Simulation summary

With HSE06@PBE, we obtain for BaSrZrSnO6 (F-43m) (-1.2% biaxial strain in the (001) plane) a theoretical direct gap Eg,dir of 6.311 eV.
Calculations on C2HfSi (P6_3mc) with PBE yield a theoretical direct gap Eg,dir of 1.086 eV.
Calculations on beta-F2Sn with HSE06@PBE yield a theoretical direct gap Eg,dir of 4.815 eV.
Experiment gives SnSe (Pnma) a smallest direct gap of 1.3 eV. With PBEsol+SOC, we obtain for rock-salt SnSe (Fm-3m) a theoretical direct gap Eg,dir of 0.192 eV.
With rSCAN, we obtain for Cd5S2Se3 (C2/m) ([100]–[010] shear strain: +2.25%) (remark: doubtful: the gap is so narrow that the bands may be crossed or inverted) a theoretical direct gap Eg,dir of 0.121 eV.
With HSE06@PBE, we obtain for LaNbO6Sn2 (Fm-3m) a theoretical direct gap Eg,dir of 2.395 eV.
With rev-vdW-DF2, we obtain for PtS2Se2Zr (P3m1) a theoretical direct gap Eg,dir of 0.975 eV.
When CuAlCl4 (P-42c) is measured, the optical gap is 4.39 eV (powder, diffuse reflectance). With r²SCAN, we obtain for CuAlCl4 (P-42c) a theoretical direct gap Eg,dir of 3.263 eV.